Computed values

Pd₃Ni₅Si₈ in Pm by MACE-MPA-0 (machine-learned potential) (remark: without LO-TO splitting) => ω_max(Γ) 375 cm⁻¹
GaTaAs₂Br₂ in Pm, under 1 GPa by PBE+D3(BJ) => distance from tantalum to the furthest atom in its first coordination sphere 2.934 Å, volume strain εV -2.792 %
CrFeHgZn in P4mm, under 6 GPa by GGA-PBEsol (remark: not the ground state) => V/N 14.0 Å3/atom
half-Heusler TiNiSi by MACE-MPA-0 (machine-learned potential) => lowest optical-branch frequency at the BZ center (negative for an imaginary mode) 235.9 cm⁻¹
alpha-NaS in P-62m by PBE+D3 => calculated smallest direct gap 1.688 eV
PbF2 in Fm-3m by PET-MAD-S 1.6 (machine-learned potential) => V/N 17.4 Å3/atom; vs measured: volume 17.38 Å³/atom (diffraction)
Y₂ScAlO₆ in I4/m by r2SCAN meta-GGA (remark: doubtful: it includes the strain energy of another functional's geometry) => formation energy -3.68 eV/atom
Ba₂S₃ in I4₁md, under uniaxial strain of +3% in the [001] direction by SevenNet-0+D3(BJ) (machine-learned potential) => V/N 28.7 Å3/atom
VTa in P3̄m1 by PET-OMat-S (machine-learned potential) => formation energy 0.32 eV/atom
MnFeO₃ in R3c, under 12 GPa by GGA-PBEsol (remark: doubtful) => c 13.37 Å
Lu₂MnPtO₆ in P2₁/c by r2SCAN meta-GGA => net spin moment 0.00 μ_B/atom
MgHgZn2O4 in P3m1, +4.5% shear strain between [0001] and [1-100] by PET-OMAD-S (machine-learned potential) => total energy per atom referenced to zero strain 1.629 meV/atom, shearing stress (τ) 0.850 GPa
ordered Ge₀.₅Sn₀.₅O₂ in Cmmm by PET-MAD-S 1.6 (machine-learned potential) => compression modulus 222 GPa
WS₂ in P6₃/mmc by r²SCAN+rVV10 => lowest optical-branch frequency at the BZ center (negative for an imaginary mode) 24.86 cm⁻¹
cubic SrTiO₃, +3% (001) biaxial strain by GGA-PBEsol => lowest optical-branch frequency at the BZ center (negative for an imaginary mode) -228.2 cm⁻¹, average high-frequency dielectric constant 6.438; vs measured: unstrained SrTiO3 (cubic perovskite, Pm-3m): electronic permittivity 5.1 (single crystal, ellipsometry)
ordered Hf₀.₅Zr₀.₅SiO₄ in C222 by GGA-PBEsol => calculated VBM–CBM gap 3.55 eV